* B2O3 (space group Fdd2): r²SCAN energy of formation -2.51 eV per atom [experiment: B2O3 (phase not stated): formation enthalpy = -1272.8 kJ/mol (298 K, crystalline)]
* SiP2 (space group R-3m): r2SCAN+rVV10 density 2.93 g/cm³, cohesive energy 3.98 eV/atom, states at Fermi level 0.232 per eV per atom
* Cs2NaCeF6 elpasolite: HSE largest atomic moment 0.93 μB, magnetisation 0.06 T, lead of parallel spins over the best other order 0.0 meV per magnetic atom
* ErFe4P2 (space group P42/mnm): r²SCAN (remark: 4f moments left out) largest atomic moment 2.67 μB, magnetisation 1.25 T, size of the spin polarisation at Fermi level 62 %, lead of parallel spins over the best other order 43 meV per magnetic atom
* Li5BiS4 (space group No. 166): r2SCAN+rVV10 energy of formation -1.23 eV per atom
* tetragonal MgTi2O4: r²SCAN largest atomic moment 0.66 μB, magnetisation 0.00 T
* Ba4Fe4O11 (space group No. 65), element: F: r2SCAN+U mean binding energy of F in the voids 3.03 eV per atom, swelling on filling with F 0.0 %, energy above rivals once filled with F 44 meV per atom, size of the change of volume for each F atom added 0.1 Å³, mean binding energy of the F that fills it 3.03 eV
* Rb4Th3O8 (space group No. 166): GGA-PBE volume 20.9 Å³ per atom
* CuGeO3 (space group Pnma): r²SCAN largest atomic moment 0.64 μB, magnetisation 0.00 T, lead of parallel spins over the best other order -49 meV per magnetic atom
* CsFeS2 (space group No. 122): r²SCAN volume 28.8 Å³ per atom [experiment: CsFeS2 (Immm): volume = 28.79 Å³/atom (diffraction)]
* Tl2Cu9S8 (space group Cm): the learned potential PET-MAD, at its own relaxed structure and not DFT's volume in a learned potential, at its own relaxed structure 18.28 Å³ per atom, formation energy in a learned potential, at its own relaxed structures -0.241 eV per atom, energy above rivals in a learned potential, at its own relaxed structures 67 meV per atom
* TaS2Cl2 (space group No. 12): r2SCAN+rVV10 energy of formation -1.23 eV per atom
* FeNbI6 (space group P1): r2SCAN+U+rVV10 volume 36.1 Å³ per atom
* CeAg4Bi (space group No. 216): r²SCAN net moment 0.00 μB per atom
* (ClO2F)(ClF) (space group No. 1): diffusion Monte Carlo on cohesion (with LDA's fixed nodes) cohesive energy by diffusion Monte Carlo 1.71 eV per atom
* Cs2CaMgF6 (space group No. 225): r2SCAN0 computed least direct gap 10.91 eV, density 4.58 g/cm³, energy above competing phases 11 meV/atom
* CsCeNb2O7 (space group No. 123): r²SCAN energy of formation -3.07 eV per atom
* CsBaTa2S6 (space group No. 164): r²SCAN energy of formation -1.57 eV per atom
* SCl2 (space group P21): r2SCAN+rVV10 density 2.20 g/cm³, energy above competing phases 66 meV/atom, cohesive energy 2.15 eV/atom
* NaMnVO4 (space group No. 63): r2SCAN+U energy of formation -2.32 eV per atom
* Zn2CoO4 (space group No. 74): GGA-PBE shear modulus 62 GPa, Young's modulus 165 GPa
* CaAuGa (space group No. 62): r²SCAN net moment 0.00 μB per atom
* YPaO4 (space group No. 166): r²SCAN net moment 0.00 μB per atom
* CuV3Se5 (space group No. 1): r2SCAN+rVV10 computed band gap 0.00 eV
* MnV2O5 (space group No. 9): r2SCAN+U largest atomic moment 3.91 μB, magnetisation 0.00 T, lead of parallel spins over the best other order -1 meV per magnetic atom
* Ti6PdSb (space group No. 225): r²SCAN volume 16.9 Å³ per atom
* Cs3SrAlSn3 (space group No. 36): HSE computed least direct gap 1.24 eV
* ZrO2 (space group P42/nmc): diffusion Monte Carlo on cohesion (with LDA's fixed nodes) cohesive energy by diffusion Monte Carlo 7.74 eV per atom [experiment: ZrO2 (phase not stated): cohesive energy = 7.573 eV per atom (heats of formation)]
* K2Li2PbO4 (space group No. 2): r²SCAN (remark: the crystal is unstable) energy to give off O2 1.68 eV per molecule
* RaSnCl6 (space group No. 148): r2SCAN+rVV10 net moment 0.00 μB per atom
* CuHg2AsSe4 (space group No. 8): r²SCAN density 6.64 g/cm³, energy above competing phases 24 meV/atom, cohesive energy 2.42 eV/atom
* caesium silver bismuth bromide (space group No. 63): HSEsol energy of formation -1.22 eV per atom